Sn2GePb5 (space group Cmm2, #35) | r2SCAN | a-axis lattice constant 9.414 Å | b 9.505 Å | lattice constant c 6.735 Å | crystallographic density D_x 7.418 g/cc | mean nearest-neighbour distance 2.818 Å | shortest Ge–neighbor distance in the first coordination shell 2.724 Å
Zn2GeSiN4 (space group I-4) | EV93 (remark: doubtful) | directionally averaged hole effective mass (harmonic mean) 1.350 m_0
Pt3Rh (space group P-6m2), on the lattice of Pt3Au | HSEsol | electronic density of states near the Fermi level (within about 0.2 eV) 0.611 states/eV per atom | spin polarization near E_F -50.27 % | maximum spin magnetic moment on a single atom 1.639 μB
AlB4N5 (space group I-4, #82) | PET-OMAD-S (machine-learned potential) (remark: without LO-TO splitting) | highest Γ-point phonon frequency 1029 cm⁻¹
InSnSb (space group P63mc) | PBEsol | computed VBM–CBM gap 0.0 eV
Si4C3Ge (space group Pmm2, #25), at 6 GPa | r2SCAN | a-axis lattice constant 3.079 Å | b 6.689 Å | lattice constant c 4.625 Å | crystallographic density D_x 3.853 g/cc | mean nearest-neighbour distance 1.938 Å | shortest Ge–neighbor distance in the first coordination shell 2.278 Å
Cu3In2Te2 (space group R-3m, #166) | PBEsol | ΔH_f 0.0 eV/atom
Ti2NbV3N6 (space group R3, #146) | r2SCAN+SOC | electronic density of states near the Fermi level (within about 0.4 eV) 0.567 states/eV per atom
WMo2Pt (space group Ama2, #40) | PBEsol | electronic density of states near the Fermi level (within about 0.2 eV) 0.920 states/eV per atom | Hill shear modulus 102.2 GPa | Young's modulus (Voigt–Reuss–Hill average) 275.4 GPa | Voigt-Reuss-Hill Poisson ratio ν_VRH 0.347 | longitudinal acoustic velocity (polycrystalline average) 5.313 km/s | transverse elastic wave velocity in the polycrystal 2.570 km/s
ReGa (space group P213, #198) | r2SCAN | electronic density of states near the Fermi level (within about 0.2 eV) 0.777 states/eV per atom
copper(I) cyanide (space group P6mm, #183) | PET-OMAD-S+D3(BJ) (machine-learned potential) (remark: doubtful: it relaxed to a cell whose proportions differ from the given one's by over 8%) | ΔH_f 0.5 eV/atom [measured: CuCN (phase not stated): formation enthalpy = 96.2 kJ/mol, or 0.332 eV/atom (298 K)]
rocksalt zirconium carbide (space group Fm-3m, #225) | HSEsol | volume per atom 13 Å3/atom [measured: volume = 12.98 Å³/atom (298 K, diffraction)]
Ru2Pd4NiPtGe4 (space group I-42m, #121) | PBEsol | bulk modulus B_0 180 GPa
TlS3Cl (space group R3m, #160) | B3PW91 | computed minimum direct band gap 3.321 eV
Cr2Ir (space group Fd-3m, #227) | LDA | electronic density of states near the Fermi level (within about 0.2 eV) 0.716 states/eV per atom
CsNa2BN2 (space group I4/mmm) | TASK | computed VBM–CBM gap 4.3 eV
LaYSeP (space group R3m, #160) | PET-MAD-S 1.6 (machine-learned potential) | lowest zone-center optical phonon frequency (negative if imaginary) 105.7 cm⁻¹
ordered Hf0.5Ti0.5SnC2 (space group P3m1, #156) | MS0 | CBM effective mass 0.52 m_0
IrCu4Al5 (space group P4/m, #83) | HSE06 | computed VBM–CBM gap 0.0 eV
Ge3C (space group R3m, #160) | rMS-RPBEl (remark: doubtful: it includes the strain energy of another functional's geometry) | ΔH_f 0.6 eV/atom
ordered In0.25Ga0.5Al0.25Sb0.5As0.5 (space group Cm, #8) | mBEEF (remark: doubtful: the cell isn't fully relaxed) | volume per atom 27 Å3/atom
MgCd2S3 (space group Cmc21, #36) | HSEsol | computed minimum direct band gap 2.813 eV
wurtzite zinc telluride, +1.12% shear strain between [0001] and [1-100] | PBEsol | computed minimum direct band gap 1.261 eV [measured: ZnTe (P63mc): band gap = 2.3 eV (nanostructure, micro-photoluminescence of single nanowires at room temperature)]
RbK2NaI4 (space group P2/m) | LDA | volume per atom 39 Å3/atom